First-principles data

Formula  Space group  Method  Remark  V/N [Å³/atom]  experiment
Si2CGe  R3m  DFT-PBEsol  -  15  -
monoclinic antimony(III) telluride  C2/m  PET-OMat-S+D3(BJ) (machine-learned potential)  doubtful  32  Sb2Te3 (R-3m): volume = 31.97 Å³/atom (302 K, diffraction)
HfGeO4  I41/a  SevenNet-l3i5 (machine-learned potential)  -  11  volume = 10.34 Å³/atom (diffraction)
WMoGeSi3  Amm2  DFT-PBEsol  -  14  -
cubic Si₄Ge₃C  P4̄3m  PET-MAD-S 1.6 (machine-learned potential)  -  18  -
orthorhombic VCoSi  Pnma  DFT-PBEsol  -  12  volume = 12.23 Å³/atom (293 K, diffraction)
orthorhombic PdPb₄  Ccce  PET-MAD-S 1.6 (machine-learned potential)  -  28  -
Mg2TiSiO6  Cm  WC  -  10  -
tetragonal TiGeSb  P4/nmm  DFT-PBEsol  -  18  volume = 18.76 Å³/atom (295 K, diffraction)
cubic cadmium(II) fluoride  -  DFT-r2SCAN  -  13  volume = 13.03 Å³/atom (diffraction)
Pt3Se4Te2  C2/m  DFT-PBE  -  23  -
monoclinic In₃GaP₃As  Pm  vdW-DF-cx  -  26  -
B1 indium(III) nitride  -  PET-OMat-S (machine-learned potential)  -  13  InN (P63mc): volume = 15.39 Å³/atom (diffraction)
Hf3ZrNbC3N2  Imm2  DFT-r2SCAN  -  12  -
monoclinic Ni₃PdSiGe₃  Pm  PET-OMat-S (machine-learned potential)  -  14  -
orthorhombic MgZnO₂  Cmmm  rigid-ion Morse (force field)  -  12  -
orthorhombic Na₁₂Au₂CuAgO₈  Amm2  MACE-MPA-0 (machine-learned potential)  -  18  -
rhombohedral Li₂TaNbO₆  R3̄  WC  -  11  -
TaW2  Fmmm  EAM (force field)  -  16  -
monoclinic H₂YGaO₄  Pm  MACE-MPA-0 (machine-learned potential)  -  10  -
monoclinic Cd₂HfSiO₆  Cm  DFT-PBEsol  -  11  -
AlInN2  P4/mmm  PBE+D3  -  11  -
monoclinic Hf₂TiS₃Se₃  Cm  rev-vdW-DF2  -  22  -
rhombohedral MgZn₄Te₅  R3m  DFT-PBE  -  30  -